- AlAs6B5 (Pm, no. 6), +1% biaxial strain in the (100) plane: rev-vdW-DF2 mean atomic volume 15.6 Å3/atom
- beta-Zn2V2O7 (C2/m): DFT (r2SCAN) mean atomic volume 12.1 Å3/atom [expt.: volume = 12.71 Å³/atom (diffraction)]
- rock-salt stannous sulfide: DFT (LDA) vL (polycrystal) 4.640 km s⁻¹, polycrystalline shear wave velocity 2.623 km s⁻¹, θD from elastic constants 303.2 K [expt.: SnS (Pnma): longitudinal speed of sound = 3715 m/s (ultrasonic pulse echo), transverse speed of sound = 1701 m/s (ultrasonic pulse echo); SnS (phase not stated): Debye temperature = 270 K (80 K)]
- GaInSe2, 2D sheet: PBE+SOC (remark: doubtful) VBM depth below vacuum 5.69 eV
- alpha-quartz SiO2 (P3221): DFT (PBEsol) (remark: without LO-TO splitting) maximum zone-center phonon frequency (no LO-TO splitting) 1140 cm^-1 [expt.: highest zone-centre phonon = 1157 cm⁻¹ (1.5 K, infrared reflectivity fit)]
- Cd2HgF6 (C2/c): DFT (LDA) me* 0.35 m_0
- Ge2S5Sc2 (P-3m1, no. 164): DFT (LDA) me* 0.36 m_0
- AgHf (P4/nmm, no. 129): DFT (PBEsol) near-Fermi-level density of states (DOS, window half-width ≈ 0.2 eV) 0.524 states/eV per atom, average Fermi velocity 4.985 10⁵ m/s